Computed values

Calculations on LiAg$_{2}$Si in Fm-3m, no. 225 with DFT-r2SCAN yield a N(E) within ~0.2 eV of E$_{F}$ of 0.235 states/eV per atom and a mean carrier speed at the Fermi energy of 11.29 10⁵ m/s. Calculations on TaWSi$_{4}$ in P4/mmm, no. 123 with DFT-r2SCAN yield a N(E) within ~0.2 eV of E$_{F}$ of 0.195 states/eV per atom, a direction-averaged ω$_{p}$ of 3.929 eV, an in-plane Drude plasma frequency of 4.532 eV, a Drude ħω_p (c-axis component) of 2.288 eV, a ⟨ρλ⟩ (orientational average) of 23.04 10⁻¹⁶ Ω m² and a ρλ perpendicular to the c-axis of 17.47 10⁻¹⁶ Ω m². With DFT-PBEsol, we obtain for B2 HfRu in Pm-3m, no. 221 a N(E) within ~0.2 eV of E$_{F}$ of 0.216 states/eV per atom, a mean carrier speed at the Fermi energy of 6.587 10⁵ m/s, a direction-averaged ω$_{p}$ of 4.411 eV and a ⟨ρλ⟩ (orientational average) of 20.78 10⁻¹⁶ Ω m². With DFT-PBEsol, we obtain for RuMo$_{3}$N$_{4}$ in P-6m2, no. 187 a N(E) within ~0.2 eV of E$_{F}$ of 0.526 states/eV per atom. With AM05, we obtain for MoTaCN in P3m1, no. 156 a N(E) within ~0.2 eV of E$_{F}$ of 0.400 states/eV per atom and a mean carrier speed at the Fermi energy of 3.317 10⁵ m/s. Calculations on tetragonal YC$_{2}$ in I4/mmm, no. 139 with DFT-PBEsol yield a N(E) within ~0.2 eV of E$_{F}$ of 0.255 states/eV per atom, a mean carrier speed at the Fermi energy of 9.470 10⁵ m/s, a direction-averaged ω$_{p}$ of 7.083 eV, an in-plane Drude plasma frequency of 6.616 eV, a Drude ħω_p (c-axis component) of 7.934 eV and a ⟨ρλ⟩ (orientational average) of 10.10 10⁻¹⁶ Ω m². Measurements on W (Im-3m) find a product of resistivity and mean free path of 10.1 10⁻¹⁶ Ω m² (film, by Fuchs' model, Fuchs-Sondheimer fit of resistivity against thickness). Measurements on unstrained W (Im-3m) find a plasma energy of 6.41 eV (Drude fit by eye to infrared optical constants). With DFT-PBE, we obtain for W (+2% isotropic strain within the (111) plane) a N(E) within ~0.2 eV of E$_{F}$ of 0.452 states/eV per atom, a mean carrier speed at the Fermi energy of 7.952 10⁵ m/s, a direction-averaged ω$_{p}$ of 7.543 eV, an in-plane Drude plasma frequency of 7.482 eV, a Drude ħω_p (c-axis component) of 7.664 eV and a ⟨ρλ⟩ (orientational average) of 8.407 10⁻¹⁶ Ω m². With DFT-r2SCAN, we obtain for Nb (at p = 2 GPa) a N(E) within ~0.2 eV of E$_{F}$ of 1.463 states/eV per atom and a mean carrier speed at the Fermi energy of 5.828 10⁵ m/s. In the lab, Ti (P63/mmc) shows a plasma energy of 2.52 eV (Drude fit by eye to infrared optical constants). Calculations on Ti in Fm-3m with AM05 yield a N(E) within ~0.2 eV of E$_{F}$ of 1.656 states/eV per atom, a mean carrier speed at the Fermi energy of 3.534 10⁵ m/s, a direction-averaged ω$_{p}$ of 6.007 eV, a ⟨ρλ⟩ (orientational average) of 5.273 10⁻¹⁶ Ω m² and an energy relative to hcp of 54.53 meV atom⁻¹. Calculations on gray tin (Sn) (under uniaxial strain of -1.6% in the [110] direction) with SCAN yield a N(E) within ~0.2 eV of E$_{F}$ of 0.079 states/eV per atom. With GFN1-xTB (tight binding), we obtain for Ge (at p = 1 GPa) a N(E) within ~0.2 eV of E$_{F}$ of 0.025 states/eV per atom. With DFT-r2SCAN, we obtain for PtSb in P6$_{3}$/mmc, no. 194 (in the unit cell of NiSb) a N(E) within ~0.2 eV of E$_{F}$ of 0.289 states/eV per atom, a mean carrier speed at the Fermi energy of 9.582 10⁵ m/s, a direction-averaged ω$_{p}$ of 7.119 eV, an in-plane Drude plasma frequency of 7.130 eV, a Drude ħω_p (c-axis component) of 7.095 eV and a ⟨ρλ⟩ (orientational average) of 10.93 10⁻¹⁶ Ω m². Calculations on L11 NiCu with DFT (LDA) yield a N(E) within ~0.2 eV of E$_{F}$ of 0.800 states/eV per atom and a mean carrier speed at the Fermi energy of 3.688 10⁵ m/s. Calculations on SrGe$_{2}$ in P6/mmm, no. 191 with DFT-r2SCAN yield a N(E) within ~0.2 eV of E$_{F}$ of 0.424 states/eV per atom, a mean carrier speed at the Fermi energy of 7.358 10⁵ m/s, a direction-averaged ω$_{p}$ of 5.282 eV, an in-plane Drude plasma frequency of 5.974 eV, a Drude ħω_p (c-axis component) of 3.512 eV and a ⟨ρλ⟩ (orientational average) of 14.98 10⁻¹⁶ Ω m². Experiment gives unstrained Cu (Fm-3m) a plasma energy of 9 eV (approximate, Drude plasma energy), a plasma energy of 8.88 eV (Drude fit to measured dielectric function) and a plasma energy of 8.8 eV (by fitting optical data). With DFT-PBE, we obtain for Cu in Fm-3m (-2.25% biaxial strain in the (001) plane) a N(E) within ~0.2 eV of E$_{F}$ of 0.301 states/eV per atom, a mean carrier speed at the Fermi energy of 10.95 10⁵ m/s, a direction-averaged ω$_{p}$ of 8.984 eV, an in-plane Drude plasma frequency of 8.965 eV, a Drude ħω_p (c-axis component) of 9.022 eV and a ⟨ρλ⟩ (orientational average) of 6.691 10⁻¹⁶ Ω m². Calculations on CsCl-type LaIn in Pm-3m with WC yield a N(E) within ~0.2 eV of E$_{F}$ of 0.602 states/eV per atom and a mean carrier speed at the Fermi energy of 3.297 10⁵ m/s. With DFT-PBE, we obtain for L12 PtCu$_{3}$ (remark: doubtful) a N(E) within ~0.2 eV of E$_{F}$ of 0.442 states/eV per atom and a mean carrier speed at the Fermi energy of 5.341 10⁵ m/s. With DFT-PBE, we obtain for D019 MoRh$_{3}$ a N(E) within ~0.2 eV of E$_{F}$ of 0.808 states/eV per atom. With MS2, we obtain for CaPd$_{2}$P$_{2}$ in I4/mmm, no. 139 (in the unit cell of SrPd$_{2}$P$_{2}$) a N(E) within ~0.2 eV of E$_{F}$ of 0.372 states/eV per atom. Calculations on rock-salt InSb in Fm-3m with DFT-PBE yield a N(E) within ~0.2 eV of E$_{F}$ of 0.659 states/eV per atom, a mean carrier speed at the Fermi energy of 9.732 10⁵ m/s and a relative energy vs. the sphalerite-type polymorph of 153.9 meV atom⁻¹. Calculations on rock-salt TiC in Fm-3m (+1.12% shear strain between [110] and [001]) with DFT-PBE yield a N(E) within ~0.2 eV of E$_{F}$ of 0.152 states/eV per atom, a mean carrier speed at the Fermi energy of 5.492 10⁵ m/s, a direction-averaged ω$_{p}$ of 3.559 eV, a ⟨ρλ⟩ (orientational average) of 23.66 10⁻¹⁶ Ω m², an energy relative to the unstrained structure of 0.635 meV atom⁻¹ and a stress in shear of 1.815 GPa. With WC, we obtain for L12 ScAl$_{3}$ a N(E) within ~0.2 eV of E$_{F}$ of 0.316 states/eV per atom. With r2SCAN+D3(BJ)-ATM, we obtain for delta′-Ti2N in I41/amd a N(E) within ~0.2 eV of E$_{F}$ of 0.406 states/eV per atom, a direction-averaged ω$_{p}$ of 3.108 eV, an in-plane Drude plasma frequency of 3.287 eV, a Drude ħω_p (c-axis component) of 2.714 eV, a ⟨ρλ⟩ (orientational average) of 17.72 10⁻¹⁶ Ω m² and a ρλ perpendicular to the c-axis of 15.43 10⁻¹⁶ Ω m². Calculations on NiCuSn in I4mm, no. 107 with revPBE yield a N(E) within ~0.2 eV of E$_{F}$ of 0.381 states/eV per atom and a mean carrier speed at the Fermi energy of 7.313 10⁵ m/s.